First-principles data

We ran r²SCAN on Rh$_{5}$Mg (R32) (+2.4% biaxial (0001) strain at constant perpendicular cell length) and found that its mean distance to the closest neighbouring atom is 2.672 Å, its minimum distance from Mg to its nearest neighbors is 2.714 Å and its first-shell Mg bond distance (max.) is 2.795 Å.
We ran r²SCAN on Rh3Ir (Pm-3m) (-3% uniaxial strain along [001]) and found that its mass per unit volume is 15.20 g/cm^3, its mean distance to the closest neighbouring atom is 2.668 Å, its minimum distance from Ir to its nearest neighbors is 2.668 Å, its first-shell Ir bond distance (max.) is 2.721 Å and its mean ε$_{trans}$ is 0.989 %.
We ran PBEsol+DMFT on Ti2Se (P63/mmc) and found that its largest paramagnetic-state d-shell local moment at long times is 0.126 Bohr magnetons, its maximum equal-time d-shell moment is 1.632 Bohr magnetons and its effective mass enhancement is 1.214.
When NbTiCN (P4mm) is calculated with r²SCAN, the a-axis lattice constant is 3.095 Å, the cell length c is 8.728 Å, the mass per unit volume is 6.624 g/cm^3 and the mean distance to the closest neighbouring atom is 2.160 Å.
We ran r2SCAN+D3(BJ) on BTe (Fmm2) and found that its V/N is 21.1 Å^3/atom.
We ran GGA-PBEsol on TlIn$_{2}$RbSe$_{4}$ (P$\bar{6}$m2) (-2% (10$\bar{1}$0) biaxial strain) (remark: without LO-TO splitting) and found that its highest optical phonon frequency at Γ is 204 cm^-1.
As measured, CaF2 (Fm-3m) has a formation enthalpy of -1220 kJ/mol (298 K). When fluorite CaF$_{2}$ (starting from the Immm structure) is calculated with r²SCAN, the E$_{f}$ is -4.26 eV atom⁻¹.
We ran MS1 on AlRu$_{2}$Nb (Fm$\bar{3}$m) (uniaxially strained by +1.5% along [111], zero transverse strain) and found that its mean density of states in a window of roughly ±0.2 eV centred on E$_{F}$ is 0.036 states/eV per atom, its strain energy E$_{s}$ is 3.976 meV per atom and its uniaxial stress (+ tensile, − compressive) is 6.165 GPa.
We ran AM05 on MgMnPt2 (Pmmm) (+0.75% uniaxial strain along [110]) and found that its net magnetic moment μ is 0.00 μ_B/atom.
When Al$_{4}$CdP$_{4}$Te (R3m) is calculated with SevenNet-0 (machine-learned potential) (remark: without LO-TO splitting), the highest optical phonon frequency at Γ is 410 cm^-1.
When TaSn3S4Se4 (P3m1) is calculated with DFT-LDA, the mean density of states in a window of roughly ±0.4 eV centred on E$_{F}$ is 0.258 states/eV per atom.
We ran GGA-PBEsol on Al$_{3}$CoTa$_{2}$ (R$\bar{3}$m) and found that its mean density of states in a window of roughly ±0.2 eV centred on E$_{F}$ is 0.788 states/eV per atom, its Voigt–Reuss–Hill shear modulus is 118.8 GPa, its VRH Young's modulus is 293.4 GPa, its stiffness matrix element C11 is 332.1 GPa, its stiffness matrix element C12 is 95.23 GPa and its stiffness matrix element C13 is 113.5 GPa.
We ran HISS on Fe$_{2}$Si (P$\bar{3}$m1) (+0.5% (0001) biaxial strain) and found that its mean density of states in a window of roughly ±0.2 eV centred on E$_{F}$ is 0.196 states/eV per atom, its spin polarization near the Fermi level is -12.54 % and its maximum atom-resolved spin moment is 3.151 Bohr magnetons.
When PtSnHf$_{2}$S$_{8}$ (P3m1) is calculated with r2SCAN+rVV10, the calculated lowest direct bandgap is 1.696 eV.
We ran PET-OMat-S (machine-learned potential) on Cu$_{4}$PdZn$_{3}$ (Im$\bar{3}$m) and found that its Γ-point frequency of the computational cell's topmost phonon branch is 240.7 cm^-1.
We ran r²SCAN on ZnHgCa$_{2}$Se$_{4}$ (R3m) (fixed Ca$_{2}$HgZnS$_{4}$ cell) and found that its min. optical phonon freq. at Γ (imag. as negative) is -45.05 cm^-1.
We ran DFT-LDA on Ni$_{4}$ScSb (F$\bar{4}$3m) (remark: doubtful: the average over energy may be far from the value at the Fermi level itself, and can even change the other way) and found that its mean density of states in a window of roughly ±0.2 eV centred on E$_{F}$ is 1.000 states/eV per atom.
When Zn$_{2}$SeS (P$\bar{4}$m2) is calculated with r²SCAN, the mass per unit volume is 4.762 g/cm^3, the mean distance to the closest neighbouring atom is 2.372 Å, the mean interatomic distance between sulfur and its 4 nearest neighbouring atoms is 2.351 Å and the mean interatomic distance between selenium and its 4 nearest neighbouring atoms is 2.436 Å.
When InHg$_{2}$CuTe$_{4}$ (Cm) (+3.6% (010) biaxial strain) is calculated with GGA-PBEsol, the calculated bandgap energy is 0.00 eV.
Experimentally, AgCNS (C2/c) has a band gap of 3.4 eV (powder, nanostructure, diffuse reflectance). We ran DSH on AgCNS (R3m) (+1.5% uniaxial strain along [1-100], other dimensions held) and found that its calculated bandgap energy is 4.89 eV.
We ran PET-OMat-S (machine-learned potential) on SnMnBr$_{6}$ (R$\bar{3}$) and found that its Γ-point frequency of the computational cell's topmost phonon branch is 186.1 cm^-1.
When MoW$_{2}$TaAs$_{4}$ (Amm2) is calculated with r²SCAN, the resistivity ρ at 300 K is 26.0 uOhm cm.
As measured, Mg2GeO4 (spinel, Fd-3m) has an optical gap of 5.1 eV (film, spectroscopic ellipsometry). We ran HSE on gamma-Mg$_{2}$GeO$_{4}$ (uniaxial [001] strain of -3%) and found that its calculated lowest direct bandgap is 5.329 eV, its strain energy E$_{s}$ is 6.442 meV per atom and its uniaxial stress (+ tensile, − compressive) is -6.782 GPa.
When ScCsO$_{2}$ (P6$_{3}$/mmc) is calculated with RS-DDH, the calculated bandgap energy is 4.29 eV.
We ran rev-vdW-DF2 on Cs2PbI2At2 (I4/mmm) (at 1.5 GPa) and found that its calculated bandgap energy is 1.59 eV.
We ran r2SCAN+rVV10 on trigonal Ge6 S1 Se1 Te4 (P3m1, trigonal) ((0001)-plane biaxial strain: -3%) and found that its strain energy E$_{s}$ is 14.46 meV per atom and its average in-plane stress (tensile positive) is -2.855 GPa.
When Ir$_{2}$TaMg (Fm$\bar{3}$m) is calculated with GGA-PBEsol, the V/N is 15.3 Å^3/atom.
We ran HISS on Lu3C (Immm) and found that its V/N is 23.5 Å^3/atom.
We ran HSE on W$_{2}$CSi (Pmn2$_{1}$) and found that its V/N is 12.8 Å^3/atom.
In experiments on AlN (F-43m), the static permittivity is 8.07 (film, from the ellipsometric dielectric function). We ran GGA-PBEsol on AlN (F-43m) and found that its static dielectric constant κ is 8.5.
Measurements on PtSe2 (P-3m1) find a volume of 20.18 Å³/atom (diffraction). We ran DFT-LDA on sudovikovite (PtSe$_{2}$) (remark: doubtful: it relaxed to a cell whose proportions differ from the given one's by over 8%) and found that its V/N is 19.3 Å^3/atom.
When GaInSc$_{2}$O$_{6}$ (P$\bar{3}$m1) is calculated with RS-DDH, the calculated bandgap energy is 4.13 eV.